## KLi2BO3 (space group Pnma)
DFT-r2SCAN results
E$_{f}$: -2.33 eV/atom

## MnRb$_{2}$Br$_{4}$ (space group I4/mmm, #139)
r2SCAN+U+rVV10 results
E$_{f}$: -1.69 eV/atom

## CuK$_{3}$Se$_{2}$ (space group R-3c, #167)
r2SCAN+rVV10 results
E$_{f}$: -1.04 eV/atom

## CdNa$_{4}$P$_{2}$ (space group R-3m, #166)
r2SCAN+rVV10 results
E$_{f}$: -0.44 eV/atom

## CuAgO$_{2}$ (space group C2/m, #12)
DFT-r2SCAN results
E$_{f}$: -0.48 eV/atom

## HfS2 (space group P21/m)
DFT-r2SCAN results
E$_{f}$: -1.73 eV/atom

## Ir$_{2}$CaSr$_{7}$O$_{12}$ (space group R32, #155)
DFT-r2SCAN results
E$_{f}$: -2.54 eV/atom

## SiAs$_{4}$Te$_{7}$ (space group P-3m1, #164)
r2SCAN+rVV10 results
E$_{f}$: 0.04 eV/atom

## PtFeBiO$_{6}$ (space group P-31c, #163)
r2SCAN+U results
E$_{f}$: -1.08 eV/atom

## Mo$_{3}$Mn$_{2}$O$_{8}$ (space group P6$_{3}$mc, #186)
r2SCAN+U results
E$_{f}$: -1.96 eV/atom

## SrZr$_{4}$As$_{6}$O$_{24}$ (space group R-3, #148)
DFT-r2SCAN results
E$_{f}$: -2.33 eV/atom

## BaCe2CoS5 (space group No. 140)
DFT-r2SCAN results
E$_{f}$: -2.03 eV/atom

## indium(I) sulfide (space group P31m, #157)
r2SCAN+rVV10 results
E$_{f}$: -0.39 eV/atom

## PtMnTeO$_{6}$ (space group P-31c, #163)
r2SCAN+U results
E$_{f}$: -1.28 eV/atom

## kukharenkoite-(La) (Ba$_{2}$LaC$_{3}$O$_{9}$F)
DFT-r2SCAN results
E$_{f}$: -2.64 eV/atom

## ScYGe$_{2}$O$_{7}$ (space group C2, #5)
DFT-r2SCAN results
E$_{f}$: -2.81 eV/atom

## WLa$_{3}$N$_{5}$ (space group I4/mcm, #140)
DFT-r2SCAN results
E$_{f}$: -1.44 eV/atom

## Zn2(SeO3)F2 (space group Pnma)
DFT-r2SCAN results
E$_{f}$: -1.74 eV/atom

## GaMnNd$_{3}$S$_{7}$ (space group P6$_{3}$, #173)
DFT-r2SCAN results
E$_{f}$: -1.88 eV/atom

## Ni$_{2}$BiYO$_{6}$ (space group R3, #146)
r2SCAN+U results
E$_{f}$: -1.85 eV/atom

## LaCN$_{2}$Cl (space group P2$_{1}$/m, #11)
DFT-r2SCAN results
E$_{f}$: -1.47 eV/atom

## Sr2NiMoO6 (space group Fm-3m)
r2SCAN+U results
E$_{f}$: -2.49 eV/atom
measured: Sr2NiMoO6 (I4/m): formation enthalpy = -2418 kJ/mol, or -2.506 eV/atom (powder, 298.15 K, drop solution calorimetry)

## YbPtSb (space group F-43m)
DFT-r2SCAN results
E$_{f}$: -1.14 eV/atom

## orthorhombic Cu$_{2}$BaS$_{2}$
DFT-r2SCAN results
E$_{f}$: -1.12 eV/atom